{"compound": "trigonal Zr2S3Se", "space_group": "P3m1", "method": "DFT-HSE06", "calculated E_g^dir [eV]": 1.838}
{"compound": "monoclinic Hg6Se3TeS2", "space_group": "P2", "method": "HSE06@PBE", "calculated E_g^dir [eV]": 1.187}
{"compound": "tetragonal MgZnO2", "space_group": "P4/mmm", "system": "under biaxial strain of -2.25% in the (100) plane", "method": "DFT (LDA)", "calculated E_g^dir [eV]": 3.300, "lab value": "MgZnO2 (alloy, P63mc): band gap = 4.5 eV (film)"}
{"compound": "trigonal WMoSe4", "space_group": "P-3m1", "method": "HSE06@PBE", "calculated E_g^dir [eV]": 1.916, "lab value": "WMoSe4 (alloy, P63/mmc): smallest direct gap = 1.56 eV (optical absorption at room temperature)"}
{"compound": "trigonal ZrSnO4", "space_group": "P-3m1", "system": "under biaxial strain of +1.5% in the (0001) plane", "method": "HSE06@PBE", "calculated E_g^dir [eV]": 3.399}
{"compound": "tetragonal SnGeC14", "space_group": "P-4m2", "system": "under biaxial strain of -0.5% in the (001) plane", "method": "DFT-HSE06", "calculated E_g^dir [eV]": 2.854}
{"compound": "2H-WS2", "space_group": "P6_3/mmc", "method": "GFN1-xTB (tight binding)", "remark": "doubtful: it relaxed to a cell whose proportions differ from the given one's by over 8%", "calculated E_g^dir [eV]": 2.149, "lab value": "smallest direct gap = 1.98 eV (300 K, A exciton transition energy, exciton binding not added)"}
{"compound": "trigonal ZrSn2S3Se3", "space_group": "P3m1", "system": "cell parameters taken from TiSn2S3Se3", "method": "DFT-HSE06", "remark": "doubtful: the step to a band edge, which was taken from another method's bands, may not hold here", "calculated E_g^dir [eV]": 1.623}
{"compound": "BaHBr", "space_group": "P4/nmm", "system": "on the lattice of BaFBr", "method": "HSE06@PBE", "calculated E_g^dir [eV]": 4.255}
{"compound": "SrBaZr2O6", "space_group": "P4/mmm", "method": "PBE0@PBE", "calculated E_g^dir [eV]": 6.126}
{"compound": "monoclinic GeSiO4", "space_group": "C2", "system": "under biaxial strain of -0.75% in the (001) plane", "method": "HSE06@PBE", "calculated E_g^dir [eV]": 6.144}
{"compound": "trigonal WMoS3Se", "space_group": "P3m1", "method": "GW (G0W0@LDA)", "remark": "doubtful", "calculated E_g^dir [eV]": 2.085}
{"compound": "orthorhombic HfWO5", "space_group": "Pmn2_1", "system": "under biaxial strain of +1% in the (010) plane", "method": "PBE0@PBE", "calculated E_g^dir [eV]": 3.046}
{"compound": "tetragonal SrGeCl4", "space_group": "P4/nmm", "system": "cell parameters taken from BaGeCl4", "method": "HSE06@PBE", "calculated E_g^dir [eV]": 4.125}
{"compound": "AgHgAsS3", "space_group": "Cc", "method": "rVV10", "calculated E_g^dir [eV]": 1.276, "lab value": "optical gap = 1.9 eV (at an unstated temperature)"}
{"compound": "AlGe2TaO6", "space_group": "Fm-3m", "method": "DFT-PBEsol", "calculated E_g^dir [eV]": 1.972}